crystal & symmetry & theory & calculated band gap [eV] & lab value \\
\hline
Ba3SiO & Imma & HSE06 & 0.38 & Ba3SiO (orthorhombic inverse perovskite, Pnma): band gap 0.62 eV (ceramic, 300 K, diffuse reflectance) \\